Calculated properties

- Bi2 Ni1 O6 Pt1 in R3: hybrid DFT (HSE06) high-frequency dielectric constant ε∞ 6.58, refractive index 2.57, birefringence 0.073, below-gap reflectance 0.193, high-frequency polarizability α∞ 19.5 Å³ per formula unit
- cubic perovskite BaZrO3: hybrid DFT (HSE06) high-frequency dielectric constant ε∞ 4.24, refractive index 2.06, birefringence 0.000, below-gap reflectance 0.120, high-frequency polarizability α∞ 9.22 Å³ per formula unit [expt.: electronic permittivity = 4]
- Ba2 In1 O6 Ru1 in Fm-3m: r2SCAN and HSE06 high-frequency dielectric constant ε∞ 5.25, ionic dielectric constant ε_ion 17.1, refractive index 2.29, birefringence 0.000, below-gap reflectance 0.154, high-frequency polarizability α∞ 19.4 Å³ per formula unit
- Fe-cordierite (Fe2Al4Si5O18): hybrid DFT (HSE06) high-frequency dielectric constant ε∞ 2.38, refractive index 1.54, birefringence 0.016, below-gap reflectance 0.046, high-frequency polarizability α∞ 29.8 Å³ per formula unit [expt.: refractive index = 1.57 (sekaninaite, orthorhombic, at 589 nm)]
- tetragonal perovskite SrSnO3: hybrid DFT (HSE06) high-frequency dielectric constant ε∞ 3.79, refractive index 1.95, birefringence 0.017, below-gap reflectance 0.103, high-frequency polarizability α∞ 7.62 Å³ per formula unit
- Ca6 Se5 Te1 in C2/m: r2SCAN and r2SCAN+rVV10 high-frequency dielectric constant ε∞ 5.27, ionic dielectric constant ε_ion 5.85, refractive index 2.30, birefringence 0.001, below-gap reflectance 0.155, high-frequency polarizability α∞ 45.1 Å³ per formula unit
- Co1 F12 Sb2 in P-1: r2SCAN+U+rVV10 and HSE06 high-frequency dielectric constant ε∞ 2.19, ionic dielectric constant ε_ion 2.41, refractive index 1.48, birefringence 0.005, below-gap reflectance 0.037, high-frequency polarizability α∞ 13.0 Å³ per formula unit
- Cd1 Cl4 Na2 in Pbam: DFT (r2SCAN) high-frequency dielectric constant ε∞ 2.79, ionic dielectric constant ε_ion 4.86, refractive index 1.67, birefringence 0.043, below-gap reflectance 0.063, high-frequency polarizability α∞ 14.7 Å³ per formula unit
- scheelite-type YVO4 in I41/a: hybrid DFT (HSE06) high-frequency dielectric constant ε∞ 4.33, refractive index 2.08, birefringence 0.083, below-gap reflectance 0.123, high-frequency polarizability α∞ 8.89 Å³ per formula unit [expt.: YVO4 (I41/amd): size of the birefringence = 0.2225 (single crystal, at 633 nm, 298 K); YVO4 (zircon type, I41/amd): refractive index = 1.98 (at 589 nm, synthetic)]
- Cu2 Hf1 S3 in P2_1/m: hybrid DFT (HSE06) high-frequency dielectric constant ε∞ 7.37, refractive index 2.71, birefringence 0.238, below-gap reflectance 0.213, high-frequency polarizability α∞ 18.5 Å³ per formula unit
- F1 Na5 O16 Si4 Tm4 in I-4: hybrid DFT (HSE06) high-frequency dielectric constant ε∞ 2.87, refractive index 1.69, birefringence 0.013, below-gap reflectance 0.066, high-frequency polarizability α∞ 31.9 Å³ per formula unit
- bridgmanite (MgSiO3) in Pnma: DFT (r2SCAN) high-frequency dielectric constant ε∞ 3.18, ionic dielectric constant ε_ion 13.2, refractive index 1.78, birefringence 0.005, below-gap reflectance 0.079, high-frequency polarizability α∞ 4.09 Å³ per formula unit [expt.: refractive index = 1.738 (orthorhombic perovskite, single crystal, at 589 nm, greatest principal value); MgSiO3 (Pbca): electronic permittivity = 2.76 (along a, 60 K, polarised infrared reflectance); MgSiO3 (enstatite, Pbca): size of the birefringence = 0.01 (at 589 nm)]
- yttrium francisite (YCu3O2(SeO3)2Cl): r2SCAN and HSE06 high-frequency dielectric constant ε∞ 3.72, refractive index 1.93, birefringence 0.073, below-gap reflectance 0.100, high-frequency polarizability α∞ 23.6 Å³ per formula unit, highest infrared-active longitudinal optical mode frequency 825 cm⁻¹
- apatite-type Sr10(PO4)6S: hybrid DFT (HSE06) high-frequency dielectric constant ε∞ 2.78, refractive index 1.67, birefringence 0.006, below-gap reflectance 0.063, high-frequency polarizability α∞ 53.7 Å³ per formula unit
- O7 Sn2 Sr3 in I4/mmm: hybrid DFT (HSE06) high-frequency dielectric constant ε∞ 3.58, refractive index 1.89, birefringence 0.011, below-gap reflectance 0.095, high-frequency polarizability α∞ 18.8 Å³ per formula unit
- YMgScS4 in Imma: hybrid DFT (HSE06) high-frequency dielectric constant ε∞ 5.05, refractive index 2.25, birefringence 0.038, below-gap reflectance 0.147, high-frequency polarizability α∞ 22.2 Å³ per formula unit
- Ru2O5 in C2/m: r2SCAN and PBEsol+U high-frequency dielectric constant ε∞ 17.6, ionic dielectric constant ε_ion 8.34, refractive index 4.19, birefringence 2.350, below-gap reflectance 0.378, high-frequency polarizability α∞ 17.6 Å³ per formula unit
- As2 Be2 Ca1 in P-3m1: hybrid DFT (HSE06) high-frequency dielectric constant ε∞ 8.84, refractive index 2.97, birefringence 0.085, below-gap reflectance 0.247, high-frequency polarizability α∞ 15.2 Å³ per formula unit
- AgPdRhF6 in P42nm: hybrid DFT (HSE06) high-frequency dielectric constant ε∞ 3.37, refractive index 1.84, birefringence 0.035, below-gap reflectance 0.087, high-frequency polarizability α∞ 13.4 Å³ per formula unit
- MnIn2GaO6 in P1: hybrid DFT (HSE06) high-frequency dielectric constant ε∞ 4.52, refractive index 2.13, birefringence 0.154, below-gap reflectance 0.130, high-frequency polarizability α∞ 14.5 Å³ per formula unit
- Na2B2O4(OH)4·6H2O in P-1: hybrid DFT (HSE06) high-frequency dielectric constant ε∞ 2.17, refractive index 1.47, birefringence 0.074, below-gap reflectance 0.037, high-frequency polarizability α∞ 18.6 Å³ per formula unit
- In2 Se1 Te1 in P-6m2: r2SCAN and r2SCAN+rVV10 high-frequency dielectric constant ε∞ 8.44, ionic dielectric constant ε_ion 2.41, refractive index 2.90, birefringence 0.050, below-gap reflectance 0.238, high-frequency polarizability α∞ 22.1 Å³ per formula unit
- beta-CaP2O6: hybrid DFT (HSE06) high-frequency dielectric constant ε∞ 2.50, refractive index 1.58, birefringence 0.018, below-gap reflectance 0.051, high-frequency polarizability α∞ 9.13 Å³ per formula unit [expt.: refractive index = 1.587 (β, at 589 nm, middle principal value)]
- Mo3 S8 W1 in P-6m2: r2SCAN and r2SCAN+rVV10 high-frequency dielectric constant ε∞ 11.5, ionic dielectric constant ε_ion 0.07, refractive index 3.38, birefringence 1.402, below-gap reflectance 0.296, high-frequency polarizability α∞ 40.3 Å³ per formula unit